With PET-OMat-S (machine-learned potential), we obtain for monoclinic Mo5Ag2 [C2/m, monoclinic] a lowest optical phonon at the zone centre (negative if imaginary) of -113.8 cm⁻¹.
With LC-ωPBE, we obtain for orthorhombic Sc2S3 [Fddd, orthorhombic] (-1.6% uniaxial deformation along [001]) a calculated band gap of 6.56 eV. In the lab, Sc2S3 (Fddd) shows an optical gap of 2.53 eV (at an unstated temperature, by diffuse reflectance, on a powder).
Calculations on cubic CaCuTiH6 [F-43m, cubic] with PBEsol yield a density of 2.747 g/cm³, a mean distance to the nearest neighbour of 1.854 Å, a lattice constant a of 7.249 Å and a mean distance from the Ca site to its 12 nearest neighbours of 2.564 Å.
Calculations on FeAu9Cu2 [P4/mmm] with EAM (force field) yield an elastic constant C44 of 58.21 GPa, a Poisson's ratio (Hill average) of 0.386, a longitudinal speed of sound in a polycrystal of 3.557 km/s, a transverse speed of sound in a polycrystal of 1.530 km/s and an elastic Debye temperature of 205.8 K.
With HSE06, we obtain for Sr5Te4Se [C2/m] a calculated smallest direct gap of 3.010 eV.
With r²SCAN, we obtain for hexagonal HgS [P63/mmc, hexagonal] a reflectance at 589 nm of 24.08 %, a refractive index at 589 nm of 2.582, an extinction coefficient at 589 nm of 0.880, a refractive index at 193 nm of 1.569 and an extinction coefficient at 193 nm of 1.253. When HgS (cinnabar) is measured, the refractive index is 2.905 (at 589 nm, birefringent crystal).
Calculations on SrZrO3 [Pnma] (+3% biaxial strain in the (100) plane) with PET-OMat-S (machine-learned potential) yield a volume of 14.7 Å³ per atom. As measured, unstrained SrZrO3 (Pnma) has a volume of 13.79 Å³/atom (diffraction).
Calculations on monoclinic CoCu6Al7 [P2/m, monoclinic] (under biaxial strain of +0.75% in the (001) plane) with HSE06 yield a calculated band gap of 0.00 eV.
Calculations on tetragonal UPd2Si2 [I4/mmm, tetragonal] (under biaxial strain of +1.2% in the (001) plane) with LDA (VWN) yield a density of states within about 0.4 eV of the Fermi level of 1.585 states/eV per atom and a largest spin moment on one atom of 1.829 μB. In the lab, unstrained UPd2Si2 (ThCr2Si2 type, I4/mmm) shows an ordered moment of 2 μB (for U).
Calculations on hexagonal Hf4InC2As [P-6m2, hexagonal] with PET-OMat-S (machine-learned potential) yield a volume of 16.9 Å³ per atom.
Calculations on zinc-blende CdSe [F-43m] with r²SCAN yield a density of 5.496 g/cm³, a mean distance to the nearest neighbour of 2.658 Å, a lattice constant a of 6.138 Å and a mean distance from the Se site to its 4 nearest neighbours of 2.658 Å. Experimentally, it has a density of 5.66 g/cm³ (zinc blende) and a = 6.05 Å (cubic, 300 K).
Calculations on HfMnCrO6 [P312] with PBEsol yield a calculated band gap of 0.00 eV.
Calculations on rhombohedral Co2AgSi4 [R-3m, rhombohedral] with OFR2 (remark: doubtful: it includes the strain energy of another functional's geometry) yield an energy of formation of -0.28 eV per atom.
Calculations on tetragonal CSe2 [P42/mnm, tetragonal] with PET-OMAD-S+D3(BJ) (machine-learned potential) yield a bulk modulus of 12 GPa.
Calculations on Y2SeH4 [R-3m] with r²SCAN yield a volume of 12.6 Å³ per atom.
Calculations on tetragonal Ge2Sn2Se3Te [P4mm, tetragonal] with PET-OMAD-S (machine-learned potential) (remark: without LO-TO splitting) yield a top optical phonon of 165 cm⁻¹.
Calculations on cubic ordered Cd0.75Hg0.25Te [Pm-3m, cubic] with PET-OMat-S (machine-learned potential) yield an energy of formation of -0.21 eV per atom.
Calculations on monoclinic LaScH2I4 [C2/m, monoclinic] with HSE06+D3(BJ) yield a calculated band gap of 3.01 eV.
With r²SCAN, we obtain for tetragonal GaSnBi [I4mm, tetragonal] (under biaxial strain of +0.5% in the (100) plane) a volume of 25.9 Å³ per atom.
Calculations on Ta2Si3 [C2/m] with MACE-MPA-0 (machine-learned potential) yield an energy of formation of -0.30 eV per atom.
Calculations on cubic Ag4HF3 [Pm-3m, cubic] with PET-MAD-S 1.6 (machine-learned potential) (remark: without LO-TO splitting) yield a top optical phonon of 254 cm⁻¹.
Calculations on rhombohedral KLiNb2S6 [R3, rhombohedral] with PBEsol yield an energy of formation of -1.08 eV per atom.
With r²SCAN, we obtain for hexagonal Ti2WRuN4 [P-6m2, hexagonal] a volume of 9.9 Å³ per atom.
Calculations on vacancy-ordered double perovskite Cs2PtI6 with r²SCAN (remark: doubtful) yield a hole mass (harmonic mean over directions) of 0.917 m_e.